Simulation summary

crystal  space group  system  method  remark  result  experiment
LaAu2In2  I4/mmm, tetragonal  (100)-oriented surface, d_slab = 8.7 Å  SOGGA  doubtful: it includes the strain energy of another functional's geometry  surface energy 1.04 J/m2  -
Ba3Y4O9  R3  Sb substituting for Y (site 3 of 4), 1 in 8  DD-RSH-CAM  -  calculated widest gap near the Fermi level 4.604 eV; calculated gap between filled and empty levels 4.604 eV  undoped Ba3Y4O9 (R3): band gap 5.59 eV (powder, diffuse reflectance)
Sr3Sn2O7  Cmcm, orthorhombic  Ag_Sn, 1 of 8 replaced  DFT (LDA)  -  net spin moment of the cell 0.974 μB; largest spin moment on one atom 0.303 μB  -
GaBN2  P3m1, trigonal  (11-20)-oriented surface, d_slab = 7.2 Å  DFT-r2SCAN  -  surface energy 0.69 J/m2  -
Sc2Se3  Fddd, orthorhombic  -  WC  -  calculated band gap 0.61 eV  band gap 2.13 eV
InAl3PAs3  P3m1, trigonal  (11-20)-oriented surface, d_slab = 10.1 Å  r2SCAN+D3(BJ)  -  ionization potential 5.49 eV  -
ordered Mg0.5Zn0.5S  P-4m2, tetragonal  -  LMBJ  -  calculated widest gap near the Fermi level 4.224 eV; calculated gap between filled and empty levels 4.224 eV  -
orthorhombic CaVO3  Pnma, orthorhombic  (100)-oriented surface, d_slab = 8.0 Å  r2SCAN+D3(BJ)  -  density of states within about 0.4 eV of the Fermi level 0.177 states/eV per atom; spin polarisation near the Fermi level 97.77 %; largest spin moment on one atom 1.263 μB  -
Y3Sc3In2N8  P2/m, monoclinic  C_N (next to 1 In, 2 Sc and 3 Y), 1 of 16 replaced  DFT-r2SCAN  -  substitution energy 3.92 eV  -
Hf2NbAg  P4/mmm, tetragonal  -  r2SCAN+D3(BJ)+SOC  -  calculated band gap 0.00 eV  -
NbMoSi2C4  P3m1  In substituting for Mo, 1 in 4  DFT-PBEsol  doubtful: the average over energy may be far from the value at the Fermi level itself, and can even change the other way  density of states within about 0.4 eV of the Fermi level 0.428 states/eV per atom  -
CrSeI  Pmmn  sheet, 3 layers  DFT-HSE06  -  calculated band gap 0.97 eV  -
BaSrTl4O4  P2/m, monoclinic  -  SevenNet-0+D3(BJ) (machine-learned potential)  -  shear modulus (Hill average) 9.07 GPa; Young's modulus (Hill average) 24.97 GPa; highest zone-centre vibration of the computed cell 380.4 cm⁻¹; energy of mixing from SrTl2O2 and BaTl2O2 in the R-3m structure 8.402 meV/atom; Poisson's ratio (Hill average) 0.377  -
Cs2AlHF4  P4/mmm  -  DFT-HSE06  -  bulk modulus 24 GPa  -
Pd6CuIn5  C2/m, monoclinic  -  DFT-HSE06  -  density of states within about 0.4 eV of the Fermi level 0.306 states/eV per atom  -
Ti7WSn2C4P2  Cm  close pair  DFT-HSE06  doubtful: it includes the strain energy of another functional's geometry  interaction energy of the pair (negative for attraction) -0.070 eV  -